Formula	Space group	Case	Functional	Remark	Result	observed
AgAlTe2	I-42d	at 2 GPa	r2SCAN	-	lowest zone-center optical phonon frequency (negative if imaginary) 27.44 cm^-1; mean κ_lat (T = 300 K) 1.659 W m-1 K-1; lattice contribution to the thermal conductivity normal to the c axis at 300 K 1.740 W m-1 K-1; lattice thermal conductivity in the c direction at 300 K 1.497 W m-1 K-1; orientation-averaged phonon thermal conductivity at 300 K for isotopically pure material 1.667 W m-1 K-1	-
Cd3HgSTe3	P3m1	-	Stillinger-Weber (force field)	-	stiffness matrix element C44 19.20 GPa; Poisson's ratio (Hill) 0.302; isotropic aggregate V_P 3.450 km s⁻¹; polycrystalline shear wave velocity 1.839 km s⁻¹; elastic Debye temperature θ_D 193.8 K	-
NiGeF6	R-3	-	PBEsol+DMFT	-	long-time d-shell moment in the paramagnet (maximum over sites) 1.928 Bohr magnetons; largest unscreened (instantaneous) d-shell local moment 1.947 Bohr magnetons	-
ZrGe	F-43m	-	HSE06	doubtful: it includes the strain energy of another functional's geometry	ΔE (vs. Fm-3m phase) 1060 meV/atom	-
Bi3PdZr2	P-4m2	-	PBEsol	-	lowest zone-center optical phonon frequency (negative if imaginary) 50.85 cm^-1	-
SnScMg2	P4/mmm	-	WC	without LO-TO splitting	ω_max(Γ) 275 cm^-1	-
Sc3Ru2Cu	P4/mmm	-	HSE06	-	density of electronic states g(E) within roughly 0.2 eV on either side of the Fermi level 0.490 states/eV per atom	-
RhZrHf2	P4/mmm	-0.8% strain applied along the [110] axis	HSEsol+SOC	-	density of electronic states g(E) within roughly 0.2 eV on either side of the Fermi level 0.673 states/eV per atom; average v_F 4.100 10⁵ m/s; strain energy E_s 0.616 meV/atom; applied uniaxial stress (σ > 0 for tension) -1.272 GPa	-
B3P2Bi	P3m1	on the lattice of B3P2Sb	HSE06	-	calculated bandgap energy 0.00 eV	-
Cs2H4AsP	Imm2	-	r2SCAN	-	formation energy per atom -0.36 eV per atom	-
ε-TaN	P-62m	at a pressure of 8 GPa	PBEsol	-	V/N 11.0 Å^3/atom	TaN (P-62m) at ambient pressure: volume = 11.34 Å³/atom (diffraction)
PbCdSSe	P-6m2	-	PET-MAD-S 1.6 (machine-learned potential)	without LO-TO splitting	ω_max(Γ) 243 cm^-1	-
ZnRuSrH6	R3m	-	r2SCAN	-	calculated E_g^dir 2.606 eV	-
Al4GaP5	R3m	-	PBEsol	-	V/N 20.4 Å^3/atom	-
Cr2NbC2N	Amm2	using the NbW2C2N cell parameters	HSE06	-	calculated bandgap energy 0.00 eV	-
HfSSe	P3m1	under biaxial strain of -3% in the (0001) plane	GW (G0W0 from r²SCAN)	-	calculated bandgap energy 1.12 eV	-